DFT results

We ran DFT (r2SCAN) on Ga3In2AlSb6 (P31m) and found that its volume is 31 Å³/atom. When CuSr2O3 (Immm) is calculated with PET-OMat-S (machine-learned potential), the volume is 15 Å³/atom. When it is measured, the volume is 14.54 Å³/atom (diffraction).